Calculated properties

PbMgRh<sub>2</sub>Li<sub>4</sub> in R3m, No. 160 | PBEsol | calculated energy gap 0.00 eV
sulvanite-type TaCu<sub>3</sub>Se<sub>4</sub>, +0.8% uniaxial strain along [111] | PBE0 | calculated energy gap 3.25 eV; vs expt.: unstrained TaCu3Se4 (P-43m): band gap 2.43 eV (powder, optical absorption)
double perovskite Cs2AgInF6 in Fm-3m | PBEsol | calculated energy gap 1.86 eV
Pt<sub>3</sub>SSe<sub>5</sub> in R3, No. 146 | PBE+D3(BJ) | calculated energy gap 0.00 eV
hcp Fe in P6<sub>3</sub>/mmc, No. 194, at 6 GPa | LDA | calculated energy gap 0.00 eV; vs expt.: Fe (Im-3m) at ambient pressure: band gap 0 eV (a metal, no gap)
rutile MgF<sub>2</sub>, started as rutile | PBE | calculated energy gap 6.84 eV; vs expt.: optical gap 11.8 eV (single crystal)
Mo<sub>4</sub>S<sub>3</sub>Te<sub>5</sub> in Pm, No. 6 | LDA | calculated energy gap 0.52 eV
Ca2AgSn in Amm2 | PBE+D3(BJ) | calculated energy gap 0.00 eV
W<sub>2</sub>AlCuO<sub>8</sub> in P2, No. 3 | PBE+U | calculated energy gap 1.11 eV
Si<sub>2</sub>CGe in Cm, No. 8 | r²SCAN | calculated energy gap 0.00 eV
Ru<sub>4</sub>NbTa<sub>3</sub> in I4/mmm, No. 139, at 12 GPa | PBE | calculated energy gap 0.00 eV
K6CdCl8 in Fm-3m | HSE06@PBE | calculated energy gap 5.37 eV
InGaS2 in P63mc, +3% biaxial strain in the (0001) plane, other dimensions held | r2SCAN+D3(BJ) | calculated energy gap 1.00 eV
cubic perovskite AlLaO<sub>3</sub>, -1.5% biaxial strain in the (001) plane | HSE06@PBE | calculated energy gap 4.86 eV; vs expt.: unstrained AlLaO3 (perovskite, R-3c): band gap 5.6 eV
HfZrSe2Te2 in Pm, +1% uniaxial strain along [010] | LDA | calculated energy gap 0.00 eV
GeSi<sub>5</sub>N<sub>8</sub> in R-3m, No. 166 | HSE06 | calculated energy gap 3.67 eV
Ga<sub>2</sub>CO in P3m1, No. 156 | HSEsol | calculated energy gap 0.00 eV
Rb<sub>2</sub>Te in Fm-3m, No. 225, on the lattice of K2Te | PBE0@PBE | calculated energy gap 3.57 eV; vs expt.: unstrained Rb2Te (phase not stated): band gap 3.3 eV
NiZr<sub>7</sub>Si<sub>8</sub> in Pm, No. 6 | LDA | calculated energy gap 0.00 eV
PbZrBa<sub>2</sub>O<sub>6</sub> in P4/mmm, No. 123, +2% uniaxial strain along [001] | HSE06@PBE | calculated energy gap 1.38 eV
Pd<sub>2</sub>Pt<sub>2</sub>Co<sub>3</sub> in I4/mmm, No. 139 | PBEsol | calculated energy gap 0.00 eV
2H-SnS<sub>2</sub> in P-3m1, No. 164, at 4.5 GPa | LAK | calculated energy gap 1.55 eV; vs expt.: SnS2 (berndtite, P-3m1) at ambient pressure: band gap 2.1 eV
NiCs<sub>2</sub>F<sub>6</sub> in Fm-3m, No. 225 | r²SCAN | calculated energy gap 2.00 eV
Al<sub>2</sub>CuIr in P4/mmm, No. 123, at 8 GPa | PBEsol | calculated energy gap 0.00 eV
GeBiSbTe₄, two-dimensional (2D) nanosheet | LDA | calculated energy gap 0.80 eV
SnSeTe in P63mc, at 0.5 GPa | PBE+D3(BJ) | calculated energy gap 0.00 eV
HgPbTe<sub>2</sub> in R-3m, No. 166 | HSEsol | calculated energy gap 0.00 eV
GeSb<sub>2</sub>Se<sub>2</sub>Te<sub>2</sub>, two-dimensional (2D) nanosheet, -1% uniaxial strain in its plane, at right angles to a shortest lattice vector | r²SCAN (remark: doubtful: the k-points may have missed a band edge, or a crossing of bands) | calculated energy gap 0.61 eV
B2 RbBr, +1.5% uniaxial strain along [110] | r2SCANh | calculated energy gap 5.57 eV; vs expt.: unstrained RbBr (rocksalt, Fm-3m): band gap 7.4 eV
Ag2FBr in Amm2, at 8 GPa | optB88-vdW | calculated energy gap 0.00 eV
BaKI<sub>3</sub> in R-3, No. 148 | PBE | calculated energy gap 4.11 eV
cubic TiPbO<sub>3</sub> in Pm-3m, No. 221, at 8 GPa | PBE0 | calculated energy gap 3.34 eV